DFT results

PBEsol run on PtSe2Te2Zr (space group No. 6), atomically thin sheet, N = 2 layers (remark: doubtful) finished: work function = 4.60 eV
PBEsol run on NiSi2Ti (space group No. 31) finished: lattice constant a = 3.785 Å, lattice constant b = 5.433 Å, lattice constant c = 4.939 Å, density = 5.321 g/cm³, mean distance to the nearest neighbour = 2.399 Å, shortest distance between two atoms = 2.345 Å
PBE run on CNNaO (space group No. 160), (11-20) surface, slab thickness = 8.6 Å finished: theoretical smallest direct gap = 4.655 eV
PBEsol run on Ge3Si2Sn3 (space group No. 42) finished: mean distance from Sn to its 4 nearest neighbours = 2.616 Å
PBEsol run on AlAsGaSb (space group No. 156), (11-20) surface, slab thickness = 8.3 Å finished: mean distance to the nearest neighbour = 2.482 Å, distance between the film's outermost nuclei = 7.119 Å, shortest distance between two atoms = 2.411 Å
r2SCAN run on HfN4Nb2Ta (space group No. 156) finished: density of states within about 0.4 eV of the Fermi level = 0.227 states/eV per atom
PBE run on Mg2Ag (space group I4/mmm), In substituting for Mg, 1 in 18 (remark: doubtful) finished: density of states within about 0.4 eV of the Fermi level = 0.252 states/eV per atom
PBEsol run on TiSiO4 (space group P321), Ag substituting for Si, 1 in 6 finished: net spin moment of the cell = 3 μB, largest spin moment on one atom = 0.799 μB
PBEsol run on N2TiZr (space group No. 123), point defect v_Zr[0], +1.5% biaxial (001) strain, 32-atom supercell, elemental reference states finished: formation energy = 4.36 eV
SevenNet-l3i5 (machine-learned potential) run on Ge7C (space group Cm), (010) surface, 5.7 Å film finished: surface energy = 0.59 J/m²
WC run on CoFe (space group No. 166) finished: density of states within about 0.2 eV of the Fermi level = 1.442 states/eV per atom, mean Fermi velocity = 2.605 10⁵ m/s, spin polarisation near the Fermi level = -11.20 %, largest spin moment on one atom = 2.226 μB; vs experimental value: CoFe (CuZn type, Pm-3m): ordered moment = 3 μB (for Fe, ordered state)
rVV10 run on C (space group No. 69), atomically thin sheet, N = 5 layers finished: work function = 4.33 eV; vs experimental value: C (graphene monolayer, P63/mmc): work function = 4.63 eV (monolayer, ultraviolet photoelectron spectroscopy)
MACE-MPA-0+D3(BJ) (machine-learned potential) run on GeO8SiSn2 (space group No. 65), point defect v_O[0] (next to 1 Si and 2 Sn), 24-atom supercell, referenced to the pure elements finished: formation energy = 4.18 eV
HSE06 run on SSeW (space group No. 164), atomically thin sheet, N = 2 layers finished: ionization energy = 4.88 eV
PBEsol run on GaHSiSr (space group No. 156) finished: volume = 18.1 Å³ per atom; vs experimental value: volume = 19.00 Å³/atom (diffraction)
HSE06 run on MoS4W (space group No. 12), atomically thin sheet, 1 monolayer finished: electron affinity = 3.92 eV
HSE06 run on diamond-cubic Ge (space group Fd-3m), (111) surface, 16.6 Å film, hydrogen-capped finished: theoretical smallest direct gap = 0.840 eV
PET-OMat-S (machine-learned potential) run on CoMnNi2 (space group No. 47) (remark: without LO-TO splitting) finished: highest zone-center phonon = 268 cm⁻¹
LDA run on GaIn3SSe3 (space group No. 156), point defect v_Ga[0], cell size N_atoms = 32 (remark: doubtful) finished: net spin moment of the cell = 0.454 μB, largest spin moment on one atom = 0.062 μB
PBEsol run on FeNiRh2 (space group No. 187), (11-20) surface, slab thickness = 3.9 Å (remark: doubtful) finished: surface energy = 2.90 J/m²
HSE06 run on Ga4Al2P3As3 (space group P3m1), neutral P-on-Al antisite (next to 4 P), 36-atom cell finished: theoretical widest gap near the Fermi level = 0.519 eV, theoretical gap between filled and empty levels = 0.519 eV
LDA run on As3Ga2In2P (space group No. 160), (11-20) surface, slab thickness = 8.2 Å finished: electron affinity = 4.18 eV
HSE06@PBE run on Cd2SeTe (space group No. 160) finished: theoretical band gap = 0.81 eV
PBEsol run on FeB-type TiSi (space group Pnma), (100) surface, 16.1 Å film finished: work function = 2.97 eV
PBEsol run on B19 TiPt (space group Pmma), (001) surface, 4.8 Å film finished: mean distance to the nearest neighbour = 2.633 Å, distance between the film's outermost nuclei = 2.578 Å, shortest distance between two atoms = 2.633 Å
r2SCAN run on AlSi3Ti4 (space group No. 139), point defect As_Si (next to 2 Al, 2 Si and 8 Ti), site fraction 1/12 finished: density of states within about 0.4 eV of the Fermi level = 0.573 states/eV per atom
LDA run on As4Sc3Th (space group No. 221) finished: density of states within about 0.4 eV of the Fermi level = 0.320 states/eV per atom
HSE06@PBE run on BeO2Zn (space group No. 122), (110) surface, slab thickness = 6.0 Å finished: theoretical band gap = 4.52 eV
PBE run on MoS6Se2W3 (space group No. 6), point defect Br_S (site 5 of 6), site fraction 1/12 (remark: doubtful: it includes the strain energy of another functional's geometry) finished: substitution energy = 1.61 eV
SevenNet-0 (machine-learned potential) run on Cd5S2Se2Te (space group No. 119) (remark: without LO-TO splitting) finished: highest zone-center phonon = 241 cm⁻¹
HSE06@PBE run on Mo2S6W (space group No. 8), atomically thin sheet, N = 2 layers finished: theoretical smallest direct gap = 2.193 eV
r2SCAN run on HfNb2O8Ti (space group No. 8) finished: formation energy = -3.12 eV per atom